We ran PBEsol on the (1 0 0) surface plane of Zr4AgCu (C2/m) (t_film = 5.7 Å) and found that its theoretical band gap is 0.00 eV. When the (0 1 0) surface plane of In3PAsSb (Imm2) (t_film = 10.9 Å) is calculated with HSE06, the theoretical band gap is 1.19 eV. We ran PBEsol0 on Zn4TeSe2S (P-42m) and found that its theoretical band gap is 2.46 eV. When the (0 0 1) surface plane of CsI3 (Pnma) (t_film = 10.5 Å) is calculated with HSE06, the theoretical band gap is 2.84 eV. When bulk CsI3 (Pnma) is measured, the band gap is 1.79 eV (single crystal).